Compound & Symmetry & Theory & E_f [eV per atom] & observed \\
\hline
Na2Ti6O13 & C2/m & r²SCAN & -3.16 & formation enthalpy -6320 kJ/mol (powder, 298.15 K, hydrofluoric acid solution calorimetry) \\
CdGaSbTe & R3m & r2SCANh & -0.40 & - \\
La2Cu7Al3 & P2/m & r²SCAN & -0.34 & - \\
TiPdAl & P63/mmc & r2SCAN+rVV10 & -0.69 & - \\
K2Na2NbW3O12 & Pmm2 & r²SCAN & -2.42 & - \\
Sr3CdV12O32 & C2/m & r2SCAN+U & -2.53 & - \\
HgBeS2 & I-42d & HSE06+D3 & -0.71 & - \\
ScHf3Si4 & Pmm2 & r2SCAN+rVV10 & -0.87 & - \\
Ba2InO3I & P4/nmm & r²SCAN & -2.38 & - \\
Ca2Ga2GeO7 melilite & - & r²SCAN & -2.48 & - \\
TaFe2B2 & I4/mmm & r2SCAN+rVV10 & -0.46 & - \\
Y2PdGe & P21/m & r²SCAN & -0.98 & - \\
B2 iron rhodium & Pm-3m & r²SCAN & -0.23 & - \\
Ba2GeSe & Cmcm & r2SCAN+rVV10 & -1.53 & - \\
Ag8BiCd16Al7S32 & I-42m & r2SCANh & -0.84 & - \\
La3Pt4Zn4 & Immm & r2SCAN+rVV10 & -0.94 & - \\